Computed values

| Crystal | Space group | Case | Functional | Remark | Result | observed |
|---|---|---|---|---|---|---|
| Mg<sub>2</sub>Cd<sub>2</sub>ZnHgTe<sub>6</sub> | C2 | - | r2SCAN | - | compression modulus 41 GPa | - |
| rubidium hexafluorostannate(10-10) | P-3m1 | 10.7 Å film | PBE | - | electron affinity 2.23 eV | - |
| CuPt-ordered InAlP2 | R3m | (11-20) surface, 8.0 Å film | LDA | - | ionization energy 5.72 eV | - |
| Bi<sub>2</sub>Cl<sub>5</sub>F | I4/mmm | - | PBEsol | - | compression modulus 40 GPa | - |
| La<sub>2</sub>AlGaO<sub>6</sub> | C2/m | - | MACE-MPA-0 (machine-learned potential) | - | volume 11.6 A^3/atom | - |
| cesium | P6<sub>3</sub>/mmc | - | PBE | - | cell length a 5.540 Å; cell length c 8.834 Å; crystal density 1.880 g/cm3; mean nearest-neighbour distance 5.453 Å; smallest interatomic separation 5.453 Å | Cs (Im-3m): density 1.9 g/cm³ |
| HfN | P63/mmc | - | PBEsol | - | average DOS within approximately ±0.4 eV of the Fermi level 0.237 states/eV per atom | - |
| HfZrN2 | Pmma | Pb substituting for Hf, 12.5% Pb | LAK | - | average DOS within approximately ±0.4 eV of the Fermi level 0.235 states/eV per atom | - |
| magnesium oxide | - | - | PBE+D3 | - | volume 9.6 A^3/atom | volume 9.35 Å³/atom (300 K, diffraction) |
| silica | C2 | - | HSE06 | - | calculated max. energy gap near E<sub>F</sub> 7.451 eV; calculated electronic gap between occupied and empty levels 7.451 eV | SiO2 (hexagonal, P3121): band gap 8.9 eV (direct) |
| InGa<sub>3</sub>Se<sub>3</sub>S | P3m1 | - | HSE06@PBE | - | calculated max. energy gap near E<sub>F</sub> 1.410 eV; calculated electronic gap between occupied and empty levels 1.410 eV | - |
| gallium nitride | - | V<sub>Ga</sub><sup>×</sup>, 36-atom cell, Ga-rich | PBE | doubtful | formation energy 6.96 eV | - |
| TiCo2Be | Fm-3m | (110) surface, 7.9 Å film | r2SCAN | - | electron work function 4.47 eV | - |
| MgAgAs-type LuNiSb(1 1 0) | - | 8.7 Å film | r2SCAN | - | electron work function 3.57 eV | - |
| TiVO4 | Cmmm | (100) surface, 9.8 Å film | AM05 | - | net spin moment 0.17 μB per atom | - |
| GeSiCSn | R3m | - | PBEsol | - | average DOS within approximately ±0.2 eV of the Fermi level 0.055 states/eV per atom | - |